Calculated properties

InAu$_{3}$AgY (space group R3m) by LDA (remark: doubtful: the cell and its end members may not have kept one structure) -> enthalpy of mixing ΔH$_{mix}$ from the F$\bar{4}$3m end members YAg$_{4}$In and YAu$_{4}$In -25.36 meV atom⁻¹
Ga$_{2}$GeSiO$_{7}$ (010) surface (space group Cm), film thickness 4.1 Å by PBEsol -> E$_{vac}$ − E$_{CBM}$ 4.61 eV
SrZrO3 (space group Pnma), (001) surface, 5.8 Å film by HSE06@PBE -> E$_{vac}$ − E$_{VBM}$ 6.55 eV
orthorhombic nickel germanide (001) surface, film thickness 8.6 Å by PBEsol -> workfunction 4.56 eV
WAu$_{2}$S$_{4}$ (space group P$\bar{4}$2m), ultrathin sheet, 2L by PBE -> E$_{vac}$ − E$_{VBM}$ 4.96 eV
ZnBe$_{3}$S$_{2}$Se$_{2}$ (11$\bar{2}$0) surface (space group R3m), film thickness 7.2 Å by HSE06 -> theoretical minimum direct band gap 3.965 eV
TiPtSe2STe, sheet by PBE (remark: doubtful) -> E$_{vac}$ − E$_{VBM}$ 4.67 eV
Y2CdS4 (space group I41/amd), Bi substituting for Cd, 1 in 4 by MACE-MPA-0+D3(BJ) (machine-learned potential) -> energy of substitution 1.29 eV
rock-salt TiC (space group Fm-3m), (001) surface, 4.3 Å film by PBE -> workfunction 3.81 eV [lab value: work function 3.8 eV ((001) face, experiment quoted from Oshima et al.)]
cubic indium(III) nitride (110) surface, film thickness 7.1 Å by optB88-vdW -> E$_{vac}$ − E$_{VBM}$ 5.41 eV
corundum-type indium sesquioxide (space group R$\bar{3}$c) by HSE03 -> theoretical width of the largest electronic gap close to E$_{F}$ 2.508 eV, theoretical gap between the highest occupied and lowest unoccupied levels 2.508 eV [lab value: optical gap 3.7 eV (corundum (α))]
WMoTe4 (space group P-6m2), In substituting for W, 1 in 4 by rev-vdW-DF2 -> a 3.548 Å, c lattice constant 14.50 Å, average distance from the dopant site to its 6 nearest neighbors 2.964 Å, change in cell volume per atom 3.891 %
Ni$_{2}$CoSi$_{6}$ (001) surface (space group Immm), film thickness 22.6 Å by PBEsol -> density of states within about 0.2 eV of the Fermi energy 0.162 states/eV per atom
Ga$_{7}$As$_{2}$P$_{2}$Sb$_{3}$ (space group P1) by PBE -> formation energy -0.26 eV per atom
Li$_{2}$PtH$_{2}$ (space group I4/mmm) by PBEsol -> mass density 7.193 g cm⁻³, average nearest-neighbor distance ⟨d$_{NN}$⟩ 1.785 Å, nearest-neighbor distance averaged over Li atoms 1.978 Å
Al$_{3}$Ga$_{2}$As$_{5}$ (11$\bar{2}$0) surface (space group R3m), film thickness 8.1 Å by HSE06 -> E$_{vac}$ − E$_{VBM}$ 5.63 eV
trirutile magnesium tantalate (100) surface, film thickness 9.5 Å by revTPSS -> E$_{vac}$ − E$_{CBM}$ 4.62 eV
NaSi$_{2}$N$_{3}$ (110) surface (space group Cmc2$_{1}$), film thickness 4.8 Å by HSE06@PBE -> E$_{vac}$ − E$_{VBM}$ 5.10 eV
AlGa$_{3}$In$_{2}$As$_{6}$ (space group C2) by PET-MAD-S 1.6+D3(BJ) (machine-learned potential) -> V/N 24.2 Å^3/atom
Pb$_{4}$HgPt (space group I422) by r²SCAN -> density of states within about 0.2 eV of the Fermi energy 0.396 states/eV per atom
Zn3CdSe2STe (space group Pmm2) by Stillinger-Weber (force field) -> polycrystalline shear wave velocity 2.557 km s⁻¹, Θ$_{D}$ (elastic) 291.6 K
LiMg2Ga (space group Fm-3m), neutral Li-on-Ga antisite, 32-atom cell by r²SCAN+rVV10 -> density of states within about 0.4 eV of the Fermi energy 0.203 states/eV per atom
GeSnPCl (11$\bar{2}$0) surface (space group R3m), film thickness 7.8 Å by PBEsol -> surface energy 0.36 J m-2
Zn$_{2}$SSe (space group Cm), neutral vacant Zn site (site 1 of 6), 36-atom cell, chemical potentials of the pure elements by WC -> ΔE$_{f}$ 3.18 eV